{"compound": "germanium monosulfide (GeS)", "space_group": "Pca2_1", "method": "r2SCAN+D4", "volume [Å³/atom]": 23.4, "observed": "GeS (Pnma): volume = 20.54 Å³/atom (diffraction)"}
{"compound": "PbAuSe3", "space_group": "I4/mcm", "method": "r2SCAN+rVV10", "volume [Å³/atom]": 25.1}
{"compound": "Na4WO5", "space_group": "C2/c", "method": "r2SCAN", "volume [Å³/atom]": 14.1}
{"compound": "hexagonal Pd2As", "method": "r2SCAN", "volume [Å³/atom]": 15.6, "observed": "Pd2As (Cmc21): volume = 14.98 Å³/atom (diffraction)"}
{"compound": "AuGa", "space_group": "Pnma", "method": "PBEsol", "volume [Å³/atom]": 17.4, "observed": "volume = 17.14 Å³/atom (diffraction)"}
{"compound": "rhombohedral K2LiAlF6", "space_group": "R-3m", "method": "r2SCAN", "volume [Å³/atom]": 12.4, "observed": "volume = 12.56 Å³/atom (diffraction)"}
{"compound": "SmNi4Sn", "space_group": "Cmmm", "method": "r2SCAN", "volume [Å³/atom]": 15.3}
{"compound": "pirquitasite (silver zinc tin sulfide)", "space_group": "I-4", "method": "r2SCAN+rVV10", "volume [Å³/atom]": 22.6}
{"compound": "Li2GeTeO6", "space_group": "R3", "method": "r2SCAN", "volume [Å³/atom]": 9.4}
{"compound": "LiScS2", "space_group": "R-3m", "method": "r2SCAN", "volume [Å³/atom]": 17.9}
{"compound": "silver chloride (AgCl)", "space_group": "P6_3/mmc", "method": "r2SCAN+rVV10", "volume [Å³/atom]": 21.0, "observed": "AgCl (Fm-3m): volume = 21.33 Å³/atom (diffraction)"}
{"compound": "Zn3BN3", "space_group": "P6_3/mmc", "method": "r2SCAN+rVV10", "volume [Å³/atom]": 11.5}
{"compound": "ScIrAs", "space_group": "Pnma", "method": "PBE", "volume [Å³/atom]": 16.7}
{"compound": "scheelite-type sodium bismuth tungstate", "space_group": "I-4", "method": "r2SCAN+rVV10", "volume [Å³/atom]": 13.0}
{"compound": "LaSi2P2N7", "space_group": "Pmn2_1", "method": "r2SCAN", "volume [Å³/atom]": 11.5}
{"compound": "Ho2NiAu2Sb2", "space_group": "P-4m2", "method": "PBEsol", "volume [Å³/atom]": 21.5}
{"compound": "K2SrBr4", "space_group": "I-42d", "method": "r2SCAN", "volume [Å³/atom]": 32.3}
{"compound": "WSeBr", "space_group": "P-1", "method": "r2SCAN+rVV10", "volume [Å³/atom]": 22.6}
{"compound": "LiYCu2P2", "space_group": "P-3m1", "method": "r2SCAN", "volume [Å³/atom]": 15.0}
{"compound": "K3Cu3Se2S", "space_group": "Cmcm", "method": "r2SCAN+rVV10", "volume [Å³/atom]": 22.7}
{"compound": "Hf2Tl3C", "space_group": "P-3m1", "method": "r2SCAN+rVV10", "volume [Å³/atom]": 20.9}
{"compound": "Li2MgTi2N4", "space_group": "R3m", "method": "r2SCAN", "volume [Å³/atom]": 9.7}
{"compound": "CeHfRe4", "space_group": "P-3m1", "method": "PBE", "volume [Å³/atom]": 18.2}
{"compound": "K2Zr11NbTe8", "space_group": "Cmmm", "method": "r2SCAN", "volume [Å³/atom]": 28.7}
{"compound": "RbMgInF6", "space_group": "F-43m", "method": "r2SCAN", "volume [Å³/atom]": 15.2}
{"compound": "La2Os2Br", "space_group": "P-6m2", "method": "r2SCAN", "volume [Å³/atom]": 27.7}
{"compound": "fluoroperovskite cesium calcium fluoride", "system": "spin-restricted", "method": "r2SCAN+rVV10", "volume [Å³/atom]": 18.1}
{"compound": "Mg3V5B12", "space_group": "Pmm2", "method": "r2SCAN", "volume [Å³/atom]": 8.8}
{"compound": "ThPtSn", "space_group": "F-43m", "method": "r2SCAN+rVV10", "volume [Å³/atom]": 25.9}
{"compound": "YScAl2O6", "space_group": "P2_1/m", "method": "r2SCAN", "volume [Å³/atom]": 9.8}
{"compound": "AcPtSi", "space_group": "I4_1md", "method": "r2SCAN", "volume [Å³/atom]": 23.8}
{"compound": "Cu3Au-type Pd3Sn", "method": "r2SCAN", "volume [Å³/atom]": 16.1, "observed": "volume = 15.61 Å³/atom (diffraction)"}